Simulation summary

Formula  Space group  System  expt.  Theory  Remark  Result
LaFeNi4  P-6m2  -  -  PBEsol  -  net spin moment 0.64 μ_B/atom
Cd4GeS6  Cc  -  -  LDA  doubtful: it includes the strain energy of another functional's geometry  formation energy -0.60 eV/atom
GaAl2Sb3  P3m1  +2.4% biaxial strain in the (10-10) plane, other dimensions held  -  PBEsol  -  frequency of the lowest Γ-point optical mode (negative values denote imaginary frequencies) 44.46 cm-1
Ni3Cu3Sn2  Pm  -  -  PBE  -  atomic volume 13.7 Å³/atom
Pt3CoGe2Si2  Pm  -  -  MACE-MPA-0 (machine-learned potential)  -  B0 173 GPa
Ti2Si3C5  R3m  -  -  PBEsol  -  atomic volume 11.3 Å³/atom
Na2BiSbO4  C2  C2 site ordering, fraction of unlike pairs = 67%  -  PBE  -  density ρ 5.632 g cm⁻³; mean NN distance 2.132 angstrom; lattice parameter a 17.36 angstrom; cell parameter along the b axis 7.540 angstrom; unit-cell edge length c 6.023 angstrom; angle between the a and c axes of the conventional cell 98.62 deg
TaNbN2  Pm  +2% biaxial strain in the (001) plane  -  PW91  -  N(E) within ~0.4 eV of EF 0.084 states/eV per atom
Mg4Zn3O7  R-3m  +1.5% [0001] uniaxial strain  -  LDA  -  direction-averaged hole mass mh (harmonic mean) 1.170 m₀
CaPd2P2  I4/mmm  -  -  rVV10  -  N(E) within ~0.2 eV of EF 0.387 states/eV per atom
CaAuAs  P63/mmc  -  -  MACE-MPA-0 (machine-learned potential)  -  atomic volume 22.7 Å³/atom
anatase HfO2  -  -  HfO2 (phase not stated): density = 10.2 g/cm³  PBEsol  -  lattice parameter a 3.973 angstrom; unit-cell edge length c 10.46 angstrom; density ρ 8.467 g cm⁻³; mean NN distance 2.048 angstrom
ZrTi3N4  Cmmm  -  -  revPBE  -  N(E) within ~0.2 eV of EF 0.423 states/eV per atom
TiInN2  C2/m  -  -  PBEsol  -  calculated band-gap energy 0.00 eV
GeSiO4  I41md  -  -  vdW-DF2  doubtful: it includes the strain energy of another functional's geometry  formation energy -1.95 eV/atom
TiTa5Ru6  P2/m  -  -  PBE  -  atomic volume 15.8 Å³/atom
Ta4Al3C6  P63/mmc  -  -  MACE-MPA-0 (machine-learned potential)  -  elastic stiffness constant C44 146.6 GPa; Poisson's ratio from the Hill-averaged bulk and shear moduli 0.270; longitudinal wave speed cL in a polycrystal 6.829 km s⁻¹; polycrystalline transverse sound velocity 3.832 km s⁻¹; Debye characteristic temperature from elastic data 566.9 K
IrSi  P213  -  IrSi (Pnma): volume = 13.99 Å³/atom (diffraction)  PBE  -  atomic volume 13.6 Å³/atom
CuAlO2  R3m  -  CuAlO2 (delafossite, R-3m): highest zone-centre phonon = 767 cm⁻¹ (powder, Raman spectroscopy)  SevenNet-0 (machine-learned potential)  without LO-TO splitting  highest-frequency Γ mode without LO–TO splitting 813 cm-1
TaWB2  R-3m  -  -  rSCAN  -  N(E) within ~0.2 eV of EF 0.339 states/eV per atom; Fermi-surface average of vF 5.231 10⁵ m/s
GaS  -  two-dimensional structure, under an in-plane biaxial strain of +1.5%  -  rev-vdW-DF2  -  strain energy per atom 3.894 meV/atom; mean in-plane 2D stress (positive = tensile) 1.433 N/m
KTaO3  Pm-3m  -  volume = 12.69 Å³/atom (298 K, diffraction)  PBEsol  -  atomic volume 12.7 Å³/atom
rosiaite-type SrSb2O6  -  -3.6% biaxial strain parallel to (0001)  -  PBE0@PBE  -  calculated smallest valence-to-conduction band gap at the same k-point 5.970 eV
SrPbTiSnO6  Pmmm  at 2.5 GPa  -  GLLB-SC  -  calculated band-gap energy 4.51 eV